Computed values

Crystal & Symmetry & System & Theory & Remark & Top optical phonon [cm-1] & experiment \\
\hline
AlP (aluminium phosphide) & P4$_{2}$/mnm, No. 136 & - & PET-OMat-S (machine-learned potential) & without LO-TO splitting & 454 & - \\
LiO (dilithium peroxide) & P4$_{2}$/mnm, No. 136 & under biaxial strain of -3% in the (001) plane & GGA-PBEsol & without LO-TO splitting & 879 & unstrained LiO (P63/mmc): highest zone-centre phonon = 790 cm⁻¹ (powder, Raman) \\
In$_{2}$S$_{2}$BrI & Cm, No. 8 & - & HSE06+D3 & without LO-TO splitting & 317 & - \\
Sr2GaNbO6 & I4/m & - & PET-OMAD-S (machine-learned potential) & without LO-TO splitting & 809 & - \\
Hf$_{3}$TiCN$_{3}$ & Pm-3m, No. 221 & - & PET-OMAD-S (machine-learned potential) & without LO-TO splitting & 615 & - \\
SnCl3 & C2/m & at 8 GPa & r2SCAN+D3(BJ) & doubtful: the cells may differ in a second way, such as a distortion that only some of them made, so their differences needn't come from the stated change; without LO-TO splitting & 383 & - \\
BaAu2 & P6/mmm & - & r²SCAN & without LO-TO splitting & 106 & - \\
As$_{4}$Se$_{3}$ (tetraarsenic triselenide) & R-3m, No. 166 & - & rVV10 & without LO-TO splitting & 256 & - \\
Zn$_{3}$Cu & I4/mmm, No. 139 & in the unit cell of Au$_{3}$Cu & PET-MAD-S 1.6 (machine-learned potential) & without LO-TO splitting & 112 & - \\
TiAgCu & I4mm & on the lattice of ZrAgCu & SevenNet-l3i5 (machine-learned potential) & without LO-TO splitting & 178 & - \\
Cd$_{3}$Zn$_{2}$STe$_{4}$ & Imm2, No. 44 & - & PET-OMAD-S (machine-learned potential) & without LO-TO splitting & 244 & - \\
double perovskite Ba$_{2}$LuNbO$_{6}$ & - & - & r²SCAN & without LO-TO splitting & 806 & - \\